crystal; space group; case; method; remark; calculated band gap [eV]; experiment
SiC; P63/mmc; -; LDA; -; 0.68; SiC (phase not stated): band gap 2.3 eV (298 K, one of two polymorphs)
LuAP (LuAlO3); #155; at the lattice parameters of ScAlO3; HSEsol; -; 6.44; -
Mg2Zr3O8; #186; -; PBE; -; 4.06; -
silicon dioxide (SiO2); #46; +2.25% biaxial strain parallel to (100); PBEsol; -; 5.68; unstrained SiO2 (hexagonal, P3121): band gap 8.9 eV (direct)
InSbSe2Te; -; nanosheet; PBE0@PBE; -; 1.66; -
InAl2Sb3; #156; -; GW (G0W0 from PBE); -; 0.96; -
Hf4P2Se3OCl2; -; nanosheet; PBEsol; -; 0.33; -
Si8GeCSn6; #8; -; PBEsol; -; 0.00; -
Hf2GeNbO8; #38; at the lattice parameters of Hf2ZrNbO8; revTPSS; -; 0.00; -
ScAgBr4; P2/m; -2.4% uniaxial strain along [001]; PBE0; -; 3.35; -
monoclinic zirconium dioxide; -; ε_[010] = +0.75%, uniaxial; PBEsol; -; 3.59; unstrained ZrO2 (P21/c): band gap 5.5 eV
Pb2TiSnO6; #25; -1% biaxial strain parallel to (001); B3LYP; -; 3.41; -
Co2Ni2GeSi3; Pm; +2% uniaxial strain along [001]; PBEsol; -; 0.00; -
TiSi5C6; #156; -; PBEsol; -; 0.97; -
kesterite-type CZTSe; -; +2.4% biaxial strain parallel to (001); PBEsol+U; doubtful: the gap is so narrow that the bands may be crossed or inverted; 0.11; unstrained Cu2ZnSnSe4 (kesterite, I-4): band gap 1.05 eV (direct, at zone centre, diffuse reflectance and transmission)
HfSn2SiO8; Cmm2; -1.5% uniaxial strain along [010]; HSE06@PBE; -; 3.86; -
ordered Ge1.5Si1.5N4; #6; +2.4% biaxial strain parallel to (100); HSE06@PBE; -; 4.03; -
ordered In0.5Ga0.5S; #160; -; GW (G0W0 from PBE); -; 1.87; -
In3GaAsP3; #25; -; SCAN; -; 0.76; -
BiSbTe3; -; nanosheet, +3% in-plane biaxial strain; HSE06@PBE; -; 0.92; -
lutetium niobate (LuNbO4); #115; P = 16 GPa; r2SCAN; -; 1.62; -
MgSn2O5; #63; -; PW91; -; 1.45; -
In2TeP; #74; -; r2SCAN+D4; -; 0.00; -
Ag2ClF; #123; -; LDA; -; 0.00; -